crystal  space group  case  functional  remark  result  experiment
orthorhombic tridymite (silicon(IV) oxide)  No. 20  under uniaxial strain of +1% in the [100] direction, other dimensions fixed  non-SCC DFTB (tight binding)  -  strain energy per atom 0.265 meV per atom; stress along the uniaxial loading direction (positive for tension) 0.608 GPa  -
CePO4  P6222  -  PBE0  -  magnetization M 0.17 μB/atom  -
cubic barium vanadium oxide BaVO3  No. 221  -  GGA-PBEsol  doubtful  magnetization M 0.07 μB/atom  -
monoclinic tungsten molybdenum sulfide WMoS4  No. 12  under 3 GPa  GFN1-xTB (tight binding)  -  computed lowest direct bandgap 1.843 eV  WMoS4 (alloy, P63/mmc) at ambient pressure: smallest direct gap 1.92 eV (80 K, reflectance)
In3Al2N4Sb  Cm  -  GGA-PBEsol  without LO-TO splitting  ω_max(Γ) 653 cm^-1  -
hexagonal Ba-Al-Sn compound BaAlSn  No. 187  -  r²SCAN  -  c13 18.29 GPa; c33 59.18 GPa; c44 29.78 GPa; VRH Poisson's ratio 0.200; polycrystalline P-wave velocity 4.129 km s⁻¹; aggregate shear-wave velocity V_S 2.528 km s⁻¹  -
trigonal Ga4TeSe2S  No. 156  -  GW (G0W0 from PBE)  -  computed band gap 1.34 eV  -
tetragonal barium scandium niobium oxide Ba2ScNbO6  No. 123  -  rSCAN  doubtful  directional harmonic mean hole mass ⟨1/m_h*⟩⁻¹ 1.669 mₑ  -
GaAlPSb  P3m1  -  HSEsol  -  computed band gap 0.00 eV  -
orthorhombic sodium metagermanate  No. 36  +2.25% isotropic strain within the (001) plane  HSE06@PBE  -  computed lowest direct bandgap 4.948 eV  -
Zr5TaC4  P3m1  -  PET-OMAD-S (machine-learned potential)  -  atomic volume 15.2 Å³/atom  -
rhombohedral yttrium scandium indium nitride Y2ScInN4  No. 166  -  revPBE  -  atomic volume 13.7 Å³/atom  -